First-principles data

compound & space group & system & observed & theory & remark & highest phonon wavenumber at q = 0 (without LO–TO splitting) [cm-1] \\
\hline
Ca2Au & Cmce & +1% uniaxial strain along [100], other dimensions held & - & GGA-PBEsol & without LO-TO splitting & 175 \\
ordered Cd$_{0.75}$Hg$_{0.25}$Se$_{0.75}$Te$_{0.25}$ & P3m1, trigonal & - & - & GGA-PBEsol & without LO-TO splitting & 186 \\
beta-diarsenic tritelluride & R$\bar{3}$m, rhombohedral & - & highest zone-centre phonon 198.3 cm⁻¹ (powder, 295 K, Raman scattering) & r²SCAN+D3(BJ) & without LO-TO splitting & 207 \\
ordered Rb$_{0.5}$K$_{2.5}$P & P3m1, trigonal & - & - & r²SCAN & without LO-TO splitting & 173 \\
MnRuPtAl & F$\bar{4}$3m, cubic & - & - & GGA-PBEsol & without LO-TO splitting & 307 \\
SrYNO & P4/mmm, tetragonal & - & - & SevenNet-0 (machine-learned potential) & without LO-TO splitting & 359 \\
Sc3LaAl8 & P3m1 & - & - & GGA-PBEsol & without LO-TO splitting & 432 \\
HfPdIn2 & P4/mmm & - & - & GGA-PBEsol & without LO-TO splitting & 167 \\